Calculated properties

At the BEEF-vdW level, orthorhombic Cu2GeSe3 in Imm2 (+1% biaxial strain in the (001) plane, other dimensions held) shows a calculated energy band gap of 0.0 eV. Experimentally, unstrained Cu2GeSe3 (Imm2) has a band gap of 0.8 eV.
According to HISS, Ti3W3Au2 in R32 has a calculated energy band gap of 0.0 eV.
At the HSE06 level, NbP2 in C2/m (-0.5% biaxial strain in the (001) plane) shows a calculated energy band gap of 0.0 eV.
According to r2SCAN-L, Cl1 H1 In1 in I4/mmm, No. 139 (at 2 GPa) has a calculated energy band gap of 2.7 eV.
According to LDA, Bi1 F12 Mg1 Sb1 in P1, No. 1 has a calculated energy band gap of 2.9 eV.
According to QSGW, B1 yttrium nitride (+3% uniaxial deformation along [001], cell otherwise fixed) has a calculated energy band gap of 1.4 eV. As measured, unstrained YN (Fm-3m) has a band gap of 1.5 eV.
According to rVV10, Sr7CaP4 in R3m has a calculated energy band gap of 0.0 eV.
According to rVV10, 2H-tungsten ditelluride (+2.4% biaxial strain parallel to (0001), zero out-of-plane strain) has a calculated energy band gap of 0.6 eV. When WTe2 (1T' monolayer, Pmn21) is measured, the band gap is 0.06 eV (monolayer, film, doped, ARPES).
According to r2SCAN+SOC, Ba4 Li1 Zn1 in P4/mmm, No. 123 has a calculated energy band gap of 0.0 eV.
According to HSE03, Si1 Ti1 Zr1 in I4/mmm, No. 139 has a calculated energy band gap of 0.0 eV.
According to vdW-DF-cx, Ge4 S1 Se1 Te2 in R3m, No. 160 ((0001) biaxial strain, ε = -0.5%) has a calculated energy band gap of 0.2 eV.
According to HISS+SOC, As2 La1 Pd2 in Fmmm, No. 69 has a calculated energy band gap of 0.0 eV. Experimentally, As2 La1 Pd2 (collapsed 122 structure) has a band gap of 0 eV (a metal, no gap).
According to HSE06, CsRb2MgBr5 in Immm has a calculated energy band gap of 5.0 eV.
According to HSE06, Ca1 Cr1 Mn1 P2 in I-4m2, No. 119 ((100) biaxial strain, ε = -3%) has a calculated energy band gap of 0.0 eV.
At the HSE06 level, Cd1 S2 Zn1 in P3m1, No. 156 ((0001) biaxial strain, ε = -1%) shows a calculated energy band gap of 2.3 eV.
According to PBEsol+U, Br5 Cs2 Mo1 O1 in I4mm, No. 107 ((001) biaxial strain, ε = -3%) has a calculated energy band gap of 2.3 eV.
At the WC level, zinc-blende BeS in F-43m (+1% uniaxial strain along [110]) shows a calculated energy band gap of 2.9 eV. Measurements on unstrained BeS (F-43m) find a band gap of 5.5 eV.
At the PBEsol level, Cl2 I4 Sn1 Zr1 in P-1, No. 2 shows a calculated energy band gap of 1.0 eV.
At the SCAN+rVV10 level, Au2 Bi1 In2 Sb1 in P-4m2, No. 115 (+3% biaxial strain parallel to (001), zero out-of-plane strain) shows a calculated energy band gap of 0.0 eV.
According to r2SCAN, I5 La1 Sr1 in C2/c, No. 15 has a calculated energy band gap of 2.6 eV.
According to HSE06, Cu3 Ta1 Zn2 in P4/mmm, No. 123 has a calculated energy band gap of 0.0 eV.
According to RS-DDH, S1 Se3 Sn1 Zr1 in P3m1, No. 156 (at 0.5 GPa) has a calculated energy band gap of 1.3 eV.
According to HSE06, InAlS2 in Pnma has a calculated energy band gap of 1.2 eV.
According to PBEsol, barium yttrium tantalate in C2/m, No. 12 has a calculated energy band gap of 3.5 eV. When Ba2YTaO6 (Fm-3m) is measured, the band gap is 4.6 eV (powder, diffuse reflectance).